BAlAsSb in Pmm2 was studied in PET-MAD-S 1.6 (machine-learned potential), where its shear modulus (Hill average) equals 48.80 GPa, its Young's modulus (Hill average) equals 120.6 GPa, its Poisson's ratio (Hill average) equals 0.236, its Vickers hardness (empirical estimate) equals 7.369 GPa, its longitudinal speed of sound in a polycrystal equals 5.468 km/s and its transverse speed of sound in a polycrystal equals 3.216 km/s.
NbNaO$_2$S in P4/mmm was studied in PET-OMat-S (machine-learned potential), where its shear modulus (Hill average) equals 74.42 GPa, its Young's modulus (Hill average) equals 187.3 GPa, its elastic constant C11 equals 359.7 GPa, its elastic constant C12 equals 64.21 GPa, its elastic constant C13 equals 33.81 GPa and its elastic constant C33 equals 220.5 GPa.
Mg2AsBr in R-3m was studied in MACE-MPA-0 (machine-learned potential), where its shear modulus (Hill average) equals 12.90 GPa, its Young's modulus (Hill average) equals 35.13 GPa, its elastic constant C11 equals 84.44 GPa, its elastic constant C12 equals 32.19 GPa, its elastic constant C13 equals 19.24 GPa and its elastic constant C33 equals 73.01 GPa.
AuCu3-type ScIn3 in Pm-3m was studied in PBE, where its shear modulus (Hill average) equals 21.57 GPa, its Young's modulus (Hill average) equals 57.35 GPa, its elastic constant C11 equals 86.46 GPa, its elastic constant C12 equals 40.67 GPa, its elastic constant C44 equals 20.73 GPa and its Poisson's ratio (Hill average) equals 0.329.
Within SevenNet-0 (machine-learned potential), Cd$_6$PAs$_3$ in R$\bar{3}$m is found to have a shear modulus (Hill average) of 13.74 GPa, a Young's modulus (Hill average) of 37.79 GPa, an elastic constant C11 of 65.30 GPa, an elastic constant C12 of 38.26 GPa, an elastic constant C13 of 42.89 GPa and an elastic constant C33 of 80.67 GPa.
Within MACE-MPA-0 (machine-learned potential), Cu$_2$TiCo in Pmmm is found to have a shear modulus (Hill average) of 35.28 GPa, a Young's modulus (Hill average) of 97.23 GPa, a Poisson's ratio (Hill average) of 0.378, a longitudinal speed of sound in a polycrystal of 4.862 km/s, a transverse speed of sound in a polycrystal of 2.153 km/s and an elastic Debye temperature of 309.6 K.
Within PBE, GaIn$_3$NAs$_3$ in Pm (remark: doubtful) is found to have a shear modulus (Hill average) of 30.53 GPa, a Young's modulus (Hill average) of 78.57 GPa, a Poisson's ratio (Hill average) of 0.287, a Vickers hardness (empirical estimate) of 4.611 GPa, a longitudinal speed of sound in a polycrystal of 4.272 km/s and a transverse speed of sound in a polycrystal of 2.337 km/s.
Experimentally, Al2O3 (R-3c) has a Young's modulus of 370 GPa (ceramic, sintered), a Poisson's ratio of 0.22 (ceramic, sintered) and a longitudinal speed of sound of 10.88 km/s (295 K, Voigt-Reuss-Hill average of measured elastic constants). Experimentally, Al2O3 (phase not stated) has a shear modulus of 162 GPa (ceramic, high purity) and a transverse speed of sound of 6110 m/s (ceramic, 99.9% pure, acoustic microscopy pulse echo). Within rigid-ion Morse (force field), Al2O3 in R3m is found to have a shear modulus (Hill average) of 94.36 GPa, a Young's modulus (Hill average) of 250.9 GPa, an energy relative to the C2/m structure of 88.31 meV/atom, a Poisson's ratio (Hill average) of 0.330, a longitudinal speed of sound in a polycrystal of 9.819 km/s and a transverse speed of sound in a polycrystal of 4.948 km/s.
Pb$_3$CuSe$_2$Te$_2$ in Pm was studied in SevenNet-0 (machine-learned potential), where its shear modulus (Hill average) equals 13.78 GPa, its Young's modulus (Hill average) equals 36.69 GPa, its Poisson's ratio (Hill average) equals 0.331, its longitudinal speed of sound in a polycrystal equals 2.733 km/s, its transverse speed of sound in a polycrystal equals 1.373 km/s and its elastic Debye temperature equals 145.7 K.
Sc$_4$N$_3$F$_3$ in C2 was studied in PET-MAD-S 1.6 (machine-learned potential), where its shear modulus (Hill average) equals 53.25 GPa and its Young's modulus (Hill average) equals 140.7 GPa.
Within GFN1-xTB (tight binding), Al$_4$GaAs$_5$ in Cm is found to have a shear modulus (Hill average) of 28.28 GPa, a Young's modulus (Hill average) of 74.03 GPa, a Poisson's ratio (Hill average) of 0.309, a Vickers hardness (empirical estimate) of 4.270 GPa, a longitudinal speed of sound in a polycrystal of 4.970 km/s and a transverse speed of sound in a polycrystal of 2.613 km/s.
Within rigid-ion Morse (force field), SnGeSi2O8 in Pmmm is found to have a shear modulus (Hill average) of 133.6 GPa and a Young's modulus (Hill average) of 345.4 GPa.
BaZnSbF in P4/nmm (on the lattice of BaZnAsF) was studied in PET-MAD-S 1.6+D3(BJ) (machine-learned potential), where its shear modulus (Hill average) equals 30.23 GPa, its Young's modulus (Hill average) equals 80.70 GPa, its elastic constant C11 equals 146.4 GPa, its elastic constant C12 equals 53.65 GPa, its elastic constant C13 equals 68.38 GPa and its elastic constant C33 equals 83.82 GPa.
Within PET-OMAD-S (machine-learned potential), GaIn$_4$As$_5$ in I$\bar{4}$m2 is found to have a shear modulus (Hill average) of 25.53 GPa, a Young's modulus (Hill average) of 66.09 GPa, an elastic constant C11 of 93.09 GPa, an elastic constant C12 of 23.69 GPa, an elastic constant C13 of 43.37 GPa and an elastic constant C33 of 75.60 GPa.
Within PBE, CsH in Pm-3m is found to have a shear modulus (Hill average) of 8.13 GPa, a Young's modulus (Hill average) of 20.32 GPa, an elastic constant C11 of 41.88 GPa, an elastic constant C12 of -0.57 GPa and an elastic constant C44 of 3.71 GPa.
NbTaAg$_2$O$_6$ in R$\bar{3}$ was studied in MACE-MPA-0 (machine-learned potential), where its shear modulus (Hill average) equals 69.80 GPa, its Young's modulus (Hill average) equals 183.4 GPa, its elastic constant C11 equals 267.0 GPa, its elastic constant C12 equals 100.1 GPa, its elastic constant C13 equals 123.4 GPa and its elastic constant C33 equals 250.1 GPa.
Within SevenNet-0 (machine-learned potential), BiKTe$_2$ in R$\bar{3}$m is found to have a shear modulus (Hill average) of 11.00 GPa, a Young's modulus (Hill average) of 28.70 GPa, an elastic constant C11 of 41.27 GPa, an elastic constant C12 of 15.63 GPa, an elastic constant C13 of 18.01 GPa and an elastic constant C33 of 34.62 GPa.
TiO in Pm-3m was studied in PET-OMat-S (machine-learned potential), where its shear modulus (Hill average) equals 124.8 GPa, its Young's modulus (Hill average) equals 313.1 GPa, its elastic constant C11 equals 445.6 GPa, its elastic constant C12 equals 96.12 GPa, its elastic constant C44 equals 99.33 GPa and its Poisson's ratio (Hill average) equals 0.255.
Zr$_2$PbSrO$_6$ in Pmm2 was studied in MACE-MPA-0 (machine-learned potential), where its shear modulus (Hill average) equals 50.79 GPa, its Young's modulus (Hill average) equals 134.5 GPa, its Poisson's ratio (Hill average) equals 0.324, its longitudinal speed of sound in a polycrystal equals 5.554 km/s, its transverse speed of sound in a polycrystal equals 2.835 km/s and its elastic Debye temperature equals 382.9 K.
Within MACE-MPA-0 (machine-learned potential), NiRu2Co in P-6m2 is found to have a shear modulus (Hill average) of 124.0 GPa, a Young's modulus (Hill average) of 319.5 GPa, an elastic constant C11 of 427.8 GPa, an elastic constant C12 of 186.1 GPa, an elastic constant C13 of 145.9 GPa and an elastic constant C33 of 448.0 GPa.
In the lab, CeO2 (Fm-3m) shows a shear modulus of 82.7 GPa (cubic fluorite, ceramic, ultrasonic shear sound speed and XRD density), a Young's modulus of 215 GPa (polycrystal, nanoindentation), a C11 of 403 GPa (fluorite, single crystal, 298 K), a C12 of 105 GPa (fluorite, single crystal, 298 K) and a C44 of 60 GPa (Brillouin scattering). ceria (CeO$_2$) in Fm$\bar{3}$m was studied in PBE, where its shear modulus (Hill average) equals 70.61 GPa, its Young's modulus (Hill average) equals 186.7 GPa, its elastic constant C11 equals 331.8 GPa, its elastic constant C12 equals 95.81 GPa and its elastic constant C44 equals 49.41 GPa.
Within LDA, SnPbCl$_4$ in R$\bar{3}$m is found to have a shear modulus (Hill average) of 9.01 GPa, a Young's modulus (Hill average) of 24.16 GPa, an elastic constant C11 of 47.47 GPa, an elastic constant C12 of 24.18 GPa and an elastic constant C13 of 23.57 GPa.
CdRhGe3 in I4mm was studied in PET-OMat-S (machine-learned potential), where its shear modulus (Hill average) equals 14.58 GPa, its Young's modulus (Hill average) equals 41.19 GPa, its elastic constant C11 equals 86.95 GPa, its elastic constant C12 equals 72.35 GPa, its elastic constant C13 equals 61.12 GPa and its elastic constant C33 equals 154.7 GPa.
K$_3$As (potassium arsenide) in P6$_3$/mmc was studied in LDA, where its shear modulus (Hill average) equals 9.27 GPa, its Young's modulus (Hill average) equals 23.85 GPa, its elastic constant C11 equals 34.59 GPa, its elastic constant C12 equals 16.33 GPa, its elastic constant C13 equals 6.47 GPa and its elastic constant C33 equals 40.10 GPa.